Computed values

formula & space group & system & theory & remark & result & measured \\
\hline
Zn2SiO5 & Imm2 & - & hybrid DFT (HSE06) & - & computed band gap 4.40 eV & - \\
rhombohedral MgBi₉Lu₆Te₂₄ & R3m & - & r2SCAN+rVV10 & - & modulus of elasticity in shear 14 GPa; E 35 GPa & - \\
trigonal Zr₂C(0001) & P3̄m1 & - & r2SCAN+rVV10 & - & surface energy σ 1.57 J/m2 & - \\
triclinic Pt₈Na₇KAs₈S₁₆ & P1 & - & r2SCAN+rVV10 & - & heat of formation -0.77 eV/atom & - \\
monoclinic Nb₂PbO₆ & C2/c & - & r2SCAN+rVV10 & - & cell volume per atom 13.0 Å³/atom & Nb2PbO6 (R3m): volume 13.62 Å³/atom (diffraction) \\
CaWO4 & I41/a & interstitial H & derived from HSE06, and from the study of a defect (r2SCAN, against HSE06's band edges) & - & energy of formation of singly positively charged hydrogen with the Fermi energy at the hydrogen donor level 2.34 eV & - \\
MgCuAs & P4/nmm & (001) surface & DFT (r2SCAN) & - & surface energy σ 0.66 J/m2 & - \\
NiPt5GaAl & P4/mmm & (113) surface & DFT (r2SCAN) & - & work function φ 4.98 eV & - \\
orthorhombic HfCuCsS₃(130) & Cmcm & - & DFT (r2SCAN) & - & surface energy σ 0.40 J/m2 & - \\
tetragonal Ir₂TiMg₂ & I4/mmm & - & DFT (r2SCAN) & - & ρ 10.03 g/cm^3; formation energy with respect to competing phases -16 meV atom⁻¹; cohesive energy (E_coh) 5.18 eV/atom; D(EF) 0.07 per eV per atom & - \\
Ag8HgIn8GeTe7S7 & P1 & - & HSEsol & - & heat of formation -0.32 eV/atom & - \\
orthorhombic Sn₂GaPt₃Hf₃(100) & Imm2 & - & DFT (r2SCAN) & - & surface energy σ 1.84 J/m2 & - \\
hexagonal GaSr₃N₃ & P6₃/m & - & r2SCAN+rVV10 & - & modulus of elasticity in shear 43 GPa; E 107 GPa & - \\
YTaN2 & Pnma & - & DFT (r2SCAN) & - & cell volume per atom 12.5 Å³/atom & - \\
monoclinic U₂Sr₃N₆ & C2/m & - & DFT (r2SCAN) & - & heat of formation -1.24 eV/atom & - \\
rhombohedral Pt₂PdBa & R3̄m & - & DFT (PBEsol) & - & cell volume per atom 19.6 Å³/atom & - \\
hexagonal Ir₃Ru₃V₂ & P6̄m2 & - & DFT (r2SCAN) & - & average vacancy-set energy 2.44 eV & - \\
tetragonal BeZnMg₂Te₄ & I4̄ & - & HSE06 with spin-orbit coupling where it matters, averaged at 300 K, over all directions & - & average effective mass of holes with the HSE06 hybrid functional 0.64 m_e & - \\
WSi2N4 & P63/mmc & - & r2SCAN+rVV10 & - & ρ 6.75 g/cm^3; formation energy with respect to competing phases 6 meV atom⁻¹; cohesive energy (E_coh) 6.47 eV/atom & - \\
KGd3O4Br2 & P4/mmm & - & hybrid DFT (HSE06) & - & computed direct band gap 3.49 eV; computed SOC-corrected band gap 2.76 eV & - \\
orthorhombic LaSi & Cmcm & - & DFT (r2SCAN) & the magnetic order is undecided & total magnetic moment per atom 0.08 Bohr magnetons per atom & - \\
monoclinic W₁₂PtMg₁₁O₄₈ & P2 & - & r2SCANh & - & computed SOC-corrected band gap 1.56 eV; ρ 7.26 g/cm^3; formation energy with respect to competing phases 26 meV atom⁻¹ & - \\
rhombohedral Zn₄Se₃S(112̄3) & R3m & - & DFT (r2SCAN) & - & surface energy σ 0.59 J/m2 & - \\
monoclinic AlCaSiN₃ & Cc & - & r2SCAN+U ΔSCF, scaled to measurement & - & predicted lowest Ce³⁺ 4f → 5d excitation energy 2.66 eV & - \\